We ran RPBE//rev-vdW-DF2 on the (201) face of nickel monosilicide [No. 62] (outer planes as cut: Ni/Si/Ni/Si at depths of 0.0/0.1/0.3/0.6 Å, axes: 5.2 × 3.4 × 5.6 Å) (remark: not checked against measurements) and found that its work function Φ is 4.71 eV. Experimentally, NiSi (Pnma) has a work function of 4.7 eV.

We ran optB88-vdW//rev-vdW-DF2 on the (213) face of tantalum trialuminide [No. 139] (outer planes as cut: Al/Al/Ta/Al at depths of 0.0/0.4/0.7/1.1 Å, axes: 3.8 × 3.8 × 8.6 Å) (remark: not checked against measurements) and found that its work function Φ is 4.35 eV. In the lab, Al3Ta (phase not stated) shows a work function of 3 eV (1500 K, approximate).

When the (1 1 -2 14) surface of Ru [P63/mmc] (unreconstructed, vicinal to (0001)) is calculated with DFT-PBEsol (remark: not checked against measurements), the work function Φ is 4.80 eV.

We ran optB88-vdW//rev-vdW-DF2 on the (311) surface of NiSi2 [Fm-3m] (outer planes as cut: Si/Ni/Si/Si at depths of 0.0/0.4/0.8/1.6 Å) (remark: not checked against measurements) and found that its work function Φ is 5.05 eV. When NiSi2 (Fm-3m) is measured, the work function is 5.03 eV.

We ran RPBE on Ge/Mo(110) surface alloy with 0.25 ML Ge in the top layer (remark: the added element's arrangement is assumed) and found that its work function Φ is 4.27 eV.

When the (102) face of rhodium monosilicide [No. 62] (outer planes as cut: Rh/Rh/Si/Rh at depths of 0.0/0.5/1.1/1.4 Å, axes: 5.6 × 3.1 × 6.4 Å) is calculated with r2SCAN+rVV10//rev-vdW-DF2 (remark: not checked against measurements), the work function Φ is 4.34 eV.

We ran RPBE on Mn/Cu(111) surface alloy with 0.25 ML Mn in the top layer (remark: the added element's arrangement is assumed) and found that its work function Φ is 4.46 eV.

We ran optB88-vdW//rev-vdW-DF2 on the (01-11) face of Ni2Al3 [No. 164] (outer planes as cut: Ni/Al/Al/Ni at depths of 0.0/0.4/1.4/1.8 Å, axes: 4.0 × 4.0 × 4.9 Å) (remark: not checked against measurements) and found that its work function Φ is 4.79 eV.

When the (110) face of Rh2Si [No. 62] (outer planes as cut: Rh/Rh/Rh/Rh at depths of 0.0/0.4/0.6/1.0 Å, axes: 5.5 × 3.9 × 7.4 Å) is calculated with r2SCAN+rVV10//rev-vdW-DF2 (remark: not checked against measurements), the work function Φ is 4.54 eV.

When the (201) surface of IrSi [Pnma] (outer planes as cut: Ir/Si/Si/Ir at depths of 0.0/0.4/0.7/1.1 Å, axes: 5.6 × 3.3 × 6.3 Å) is calculated with optB88-vdW//rev-vdW-DF2 (remark: not checked against measurements), the work function Φ is 5.03 eV. Experiment gives IrSi (Pnma) a work function of 5.08 eV (photoemission in UHV).

We ran RPBE//rev-vdW-DF2 on the (211) surface of MoSi2 [I4/mmm] (outer planes as cut: Si/Mo/Si/Si at depths of 0.0/0.5/0.9/1.4 Å, axes: 3.2 × 3.2 × 7.9 Å) (remark: not checked against measurements) and found that its work function Φ is 4.38 eV. Experiment gives MoSi2 (I4/mmm) a work function of 4.73 eV.

When the (101) face of pentamolybdenum trisilicide [No. 140] (outer planes as cut: Mo/MoSi/Mo/Si at depths of 0.0/0.1/0.2/0.5 Å, axes: 9.7 × 9.7 × 4.9 Å) is calculated with RPBE//rev-vdW-DF2 (remark: not checked against measurements), the work function Φ is 3.97 eV.